Q: What does r2SCAN+rVV10 give for the Sn2CuAs3(100) surface in No. 9?
A: The surface energy is 0.78 J/m².

Task: estimate the r2SCAN+D4 result for 1T-PtTe2.
Answer: net moment 0.00 μB per atom

Task: estimate the a thermal average over PBEsol's bands (fitted to HSE06's) result for ZnSrO2 in No. 62.
Answer: electrons' conductivity mass on HSE06's bands 0.354 mₑ and holes' conductivity mass on HSE06's bands 2.083 mₑ

Q: What does r²SCAN give for ordered CuIn0.5Ga0.5Se2 in No. 82?
A: The bulk modulus is 65 GPa.

Q: What does full matrix elements in PBEsol, on HSE06's bands give for InCd2LiS4 in No. 8?
A: The electron mobility from full matrix elements is 220 cm²/(V s).

Q: What does r²SCAN give for Sm2O3 in C2/m?
A: The volume is 14.9 Å³ per atom.
Experimentally, it has a volume of 14.97 Å³/atom (diffraction).

Task: estimate the time-dependent LDA result for SnAlV6 in No. 200.
Answer: main peak of electron energy loss by TDDFT 18.7 eV

Q: What does HSE06, with r2SCAN's spin-orbit correction give for GaLa2N3 in No. 15?
A: The calculated band gap in the photodiode is 2.62 eV.

Task: estimate the r²SCAN result for MoNb2Hf in No. 225.
Answer: energy of formation 0.06 eV per atom

Task: estimate the r2SCAN+rVV10 result for Sb2Te2S in No. 62.
Answer: density 5.88 g/cm³, energy above competing phases 47 meV/atom and cohesive energy 2.86 eV/atom

Q: What does r²SCAN give for KMn4Se8 in R-3m?
A: The energy of formation is -0.81 eV per atom.

Q: What does r²SCAN give for Sn2RhCa in No. 63?
A: The bulk modulus is 75 GPa.

Task: estimate the r2SCAN0 result for Sr3SiO5 in No. 140.
Answer: static permittivity 17.2

Task: estimate the r2SCAN+rVV10 result for BaPbCl2F2 in P4/nmm.
Answer: shear modulus 21 GPa and Young's modulus 56 GPa

Q: What does r²SCAN give for Ti5Se4 in No. 87?
A: The calculated band gap is 0.00 eV.

Q: What does r²SCAN give for Ca2Pt6Si in P63/mmc?
A: The volume is 18.2 Å³ per atom.

Q: What does r²SCAN give for Cd3Ni2La2 in No. 65?
A: The volume is 22.6 Å³ per atom.

Task: estimate the GGA-PBEsol result for the Al4V2Sc(101) surface in No. 139.
Answer: work function 4.50 eV

Task: estimate the r2SCAN+U result for the CrMn2Pb2O9(01-2) surface in No. 2.
Answer: surface energy 0.60 J/m²

Q: What does HSE give for SrTe2 in No. 140?
A: The calculated band gap is 0.91 eV.

Q: What does r²SCAN give for OsPt3Si4 in Pm?
A: The volume is 14.8 Å³ per atom.

Task: estimate the HSE result for Ga2Ge2O7 in C2/c.
Answer: static permittivity 8.4

Task: estimate the r²SCAN result for CuCaAs in No. 194.
Answer: density 4.98 g/cm³, energy above competing phases -87 meV/atom and cohesive energy 3.90 eV/atom

Task: estimate the r²SCAN result for ilmenite (TiFeO3).
Answer: volume 10.3 Å³ per atom
When it is measured, the volume is 10.53 Å³/atom (diffraction).

Task: estimate the r2SCAN+rVV10 result for PdSrTeO6 in No. 149.
Answer: volume 13.9 Å³ per atom

Q: What does PBEsol, with HSE06's band energies give for chalcopyrite ZnGeP2 in I-42d?
A: The acoustic phonons' share of the electrons' resistance, to the nearest 5% is 10 %, the momentum relaxation time of electrons is 84 fs, the electron mobility from full matrix elements, along the best axis is 490 cm²/(V s), the size of the Seebeck coefficient with 10¹⁸ electrons per cm³, by that model is 420 μV/K, the electrons' density-of-states mass on HSE06's bands is 0.99 mₑ and the electron mobility in the basal plane, where the crystal is tetragonal, trigonal or hexagonal is 340 cm²/(V s).

Q: What does r²SCAN give for Al12TiMg16 in No. 217?
A: The energy of formation is -0.03 eV per atom.

Task: estimate the r2SCAN+rVV10 result for the Te2SeO7(010) surface in No. 31.
Answer: ionization potential 8.40 eV

Q: What does HSE give for GeSiTe3 in No. 162?
A: The calculated band gap is 0.00 eV.

Task: estimate the r²SCAN result for Ta2CoZn2O8 in No. 15.
Answer: volume 11.2 Å³ per atom

Task: estimate the HSE result for Hf3GeO8 in No. 121.
Answer: calculated least direct gap 6.57 eV, calculated band gap with spin-orbit coupling 6.36 eV, density 9.44 g/cm³ and energy above competing phases 16 meV/atom

Task: estimate the r²SCAN result for Ti2MoIr in Fm-3m.
Answer: energy of formation -0.68 eV per atom